DFT results

| Crystal | Space group | System | Theory | Remark | Result | measured |
|---|---|---|---|---|---|---|
| YB₂C₂ | C2/m, no. 12 | V_Y⁰ center, periodic cell with 30 atoms | DFT (PBE) | - | density of states within about 0.4 eV of the Fermi level 0.106 states/eV per atom | - |
| beta-Si₃N₄ | - | Ge_Si center, 1 out of 12 | HSE06@PBE | - | calculated widest gap near the Fermi level 5.479 eV; calculated gap between filled and empty levels 5.479 eV | undoped Si3N4 (γ, spinel, Fd-3m): band gap 5.05 eV (direct) |
| PbO | Pmn21 | sheet, 2 layers | HSE06@PBE | - | calculated band gap 2.98 eV | bulk PbO (phase not stated): band gap 2.76 eV |
| Ge3Si3SeN7 | P1 | middle pair | DFT (PBE) | doubtful: it includes the strain energy of another functional's geometry | interaction energy of the pair (negative for attraction) -2.888 eV | - |
| barium strontium scandium sulfide (Ba₂SrSc₂S₆) | I4mm, no. 107 | - | DFT (PBE) | - | mean electron mass 0.96 m_e | - |
| In₂Ga₂Se₃Te | P3m1, no. 156 | Sn_Ga center (site 2 of 2), 1 out of 8 | DFT-LDA | doubtful: the moment doesn't fit the electron count, so bands are partly filled on this k-mesh | net spin moment of the cell 0.548 μB; largest spin moment on one atom 0.110 μB | - |
| beryllium zinc oxide (BeZnO₂) | I-42d, no. 122 | (110) facet, 6.1 Å thin film | DFT-LDA | - | ionization energy 6.67 eV | - |
| cubic BN(110) | - | 15.3 Å thin film | DFT (PBEsol) | - | ionization energy 6.73 eV | - |
| Hf₂GeSi₃ | C2, no. 5 | - | DFT (PBEsol) | - | density of states within about 0.2 eV of the Fermi level 0.306 states/eV per atom | - |
| strontium tantalum niobium oxide (Sr₅Ta₂Nb₂O₁₅) | P-3m1, no. 164 | - | DFT (PBE) | - | hole mass (harmonic mean over directions) 1.436 m_e | - |
| intermetallic NiFe | - | (001)-oriented slab, approximately 9 Å in thickness, {10-10}-oriented in the parent hexagonal frame, manganese in place of the outermost iron | DFT (PBEsol) | - | work function 4.61 eV | - |
| scandium yttrium aluminum nitride (ScYAlN₃) | Cc, no. 9 | - | DFT (PBEsol) | doubtful: it includes the strain energy of another functional's geometry | energy of formation -1.63 eV/atom | - |
| Cd₂SSe | P-4m2, no. 115 | V_S⁰ center, +3% biaxial strain in the (001) plane, 32-atom supercell | DFT (PBE) | - | calculated widest gap near the Fermi level 1.525 eV; calculated gap between filled and empty levels 1.525 eV | - |
| C40 MoSi₂(0001) | - | 11.0 Å thin film | r2SCAN meta-GGA | doubtful: it includes the strain energy of another functional's geometry | surface energy 2.12 J/m2 | - |
| chalcopyrite LiInTe₂ | - | Ga_In center, 1 out of 8 | DFT (PBEsol) | - | calculated widest gap near the Fermi level 1.486 eV; calculated gap between filled and empty levels 1.486 eV | undoped LiInTe2 (tetragonal, I-42d): band gap 1.5 eV (direct) |
| In3GaAs4 | P3m1 | - | HSE03 | - | calculated band gap 0.21 eV | In3GaAs4 (alloy, F-43m): band gap 0.57 eV (13 K, photoluminescence) |